formula & symmetry & case & experimental value & functional & remark & result \\
\hline
Ga4PAs2Sb & Pmm2 & - & - & DFT (PBEsol) & without LO-TO splitting & top zone-centre optical mode 349 cm^-1 \\
monoclinic GeSiCSn & Pm, monoclinic & (010) in-plane biaxial strain of -1.5%, no out-of-plane cell relaxation & - & DFT (PBEsol) & - & average DOS within approximately ±0.2 eV of the Fermi level 0.316 states/eV per atom; E_strained − E_unstrained 4.384 meV/atom; average in-plane stress (tensile positive) -2.518 GPa \\
monoclinic Cr2F5 & C2/c, monoclinic & uniaxially strained by -0.75% along [010] & unstrained Cr2F5 (C2/c): volume = 12.87 Å³/atom (diffraction) & DFT (PBE) & - & V/N 13 Å³/atom \\
carrollite (CuCo2S4) & - & - & - & r2SCAN meta-GGA & - & min. optical phonon freq. at Γ (imag. as negative) 139.7 cm^-1 \\
trigonal InGaNAs & P3m1, trigonal & uniaxially strained by +3% along [0001] & - & PBE+D3(BJ) & - & average DOS within approximately ±0.2 eV of the Fermi level 0.126 states/eV per atom; E_strained − E_unstrained 7.887 meV/atom; tension-positive uniaxial stress 4.343 GPa \\
hexagonal LaRu3As2 & P6/mmm, hexagonal & +0.8% (0001) biaxial strain & - & MACE-MPA-0 (machine-learned potential) & - & E_strained − E_unstrained 1.816 meV/atom; average in-plane stress (tensile positive) 2.029 GPa \\
Ni3Ag3Sn2 & R3m & at 20 GPa & - & DFT (PBEsol) & - & lattice parameter a 4.252 Å; c-axis lattice parameter 20.99 Å; mass density 11.18 g/cm^3; average nearest-neighbor distance 2.553 Å; average distance from the Ag site to its 8 nearest neighbors 2.621 Å \\
monoclinic ordered Cd0.625Hg0.375Te & Cm, monoclinic & - & - & Stillinger-Weber (force field) & - & V/N 34 Å³/atom \\
C & - & freestanding sheet & - & PET-OMat-S (machine-learned potential) & - & min. optical phonon freq. at Γ (imag. as negative) 866.1 cm^-1 \\
TiMoCu & F-43m & - & - & DFT (PBEsol) & - & average DOS within approximately ±0.2 eV of the Fermi level 1.420 states/eV per atom; ⟨v_F⟩ 1.895 10⁵ m/s; spin polarisation of the electronic states near the Fermi level -6.21 %; highest spin magnetic moment among all atomic sites 1.082 Bohr magnetons \\
orthorhombic KLaTi2O6 & Pmm2, orthorhombic & lattice parameters set to KLaHf2O6 values & - & DFT (PBE) & - & hole effective mass m_h* harmonically averaged over directions 1.686 m₀ \\
NbSnTe4 & P3m1 & - & - & vdW-DF-cx & - & average DOS within approximately ±0.2 eV of the Fermi level 0.855 states/eV per atom \\
SrLaFeO4 & Cmcm & - & - & PW91 & - & magnetic moment 0.5 μ_B/atom \\
Li2AgF4 & Cmmm & - & - & SevenNet-0 (machine-learned potential) & - & min. optical phonon freq. at Γ (imag. as negative) -68.87 cm^-1 \\
monoclinic Tl4Ga4SSe7 & Pm, monoclinic & +1% (001) biaxial strain & - & DFT-LDA & - & calculated band gap 0.0 eV \\
ScYN2 & P4/mmm & - & - & DFT (PBE) & - & modulus of rigidity (Hill average) 133.2 GPa; Hill-averaged Young's modulus 318.4 GPa; C11 352.9 GPa; C12 77.52 GPa; C13 90.01 GPa; C33 346.3 GPa \\
trigonal PdTeSe & P3m1, trigonal & -1.5% (0001) biaxial strain & - & PBE+D3(BJ) & doubtful & ⟨v_F⟩ 5.997 10⁵ m/s \\
wurtzite CdS & P63mc & - & static permittivity = 9.5 (single crystal, surface-wave substrate) & DFT (PBE) & doubtful & ε(0) 10 \\
tetragonal CaSnCl4 & P4/nmm, tetragonal & - & - & rev-vdW-DF2 & - & enthalpy of formation -1.7 eV/atom \\
monoclinic PbSeO4 & C2/c, monoclinic & - & PbSeO4 (P21/c): band gap = 4.3 eV (powder, diffuse reflectance) & DFT (PBE) & - & calculated direct gap E_g,dir 3.516 eV \\
cubic Ba2ZrTiO6 & Fm-3m, cubic & - & - & HSE06 hybrid DFT & - & calculated direct gap E_g,dir 3.758 eV \\
tetragonal Rb2PdAgF6 & I4/mmm, tetragonal & uniaxially strained by -2% along [001] & - & r2SCAN meta-GGA & - & average DOS within approximately ±0.2 eV of the Fermi level 0.322 states/eV per atom; E_strained − E_unstrained 0.950 meV/atom; tension-positive uniaxial stress -0.662 GPa \\
alpha-berlinite (AlPO4) & - & - & a = 4.942, c = 10.97 Å (berlinite, α-quartz type), density = 2.59 g/cm³ (hexagonal, 298 K) & DFT (PBE) & - & lattice parameter a 5.061 Å; c-axis lattice parameter 11.17 Å; mass density 2.452 g/cm^3; average nearest-neighbor distance 1.574 Å; shortest P nearest-neighbour distance 1.538 Å; distance from P to its farthest first-shell neighbor 1.540 Å \\
hexagonal SnO2 & P6_222, hexagonal & - & SnO2 (tetragonal, P42/mnm): band gap = 3.6 eV & PBE+D3(BJ) & - & calculated band gap 1.9 eV \\
trigonal AlCu2GaO4 & P-3m1, trigonal & - & CuAl0.5Ga0.5O2 (alloy, R-3m): band gap = 2.84 eV (optical absorption) & HSEsol & - & calculated band gap 2.9 eV \\
WCr2N3 & P-6m2 & - & - & PET-OMat-S (machine-learned potential) & - & bulk modulus B_0 224 GPa \\
monoclinic La2GaAlO6 & C2/m, monoclinic & +1% (001) biaxial strain & - & DFT-LDA & doubtful & hole effective mass m_h* harmonically averaged over directions 1.512 m₀ \\
L12 TaIr3 & - & - & - & r2SCAN+rVV10 & - & average DOS within approximately ±0.2 eV of the Fermi level 0.303 states/eV per atom; ⟨v_F⟩ 6.776 10⁵ m/s; modulus of rigidity (Hill average) 235.7 GPa; Hill-averaged Young's modulus 580.6 GPa; C11 598.4 GPa; C12 241.7 GPa \\
orthorhombic Ti2MoVSi4 & Pmm2, orthorhombic & - & - & WC & - & average DOS within approximately ±0.2 eV of the Fermi level 0.597 states/eV per atom \\
gamma-CuBr & F-43m & +0.8% uniaxial strain along [110] & - & BLYP & - & E_strained − E_unstrained 0.164 meV/atom; tension-positive uniaxial stress 0.234 GPa \\
B27 FeB & - & +2% (001) biaxial strain & - & MACE-MPA-0 (machine-learned potential) & - & E_strained − E_unstrained 8.553 meV/atom; average in-plane stress (tensile positive) 8.363 GPa \\
monoclinic MgSc2ZrO6 & P2_1/c, monoclinic & - & - & MACE-MPA-0 (machine-learned potential) & - & min. optical phonon freq. at Γ (imag. as negative) -68.65 cm^-1 \\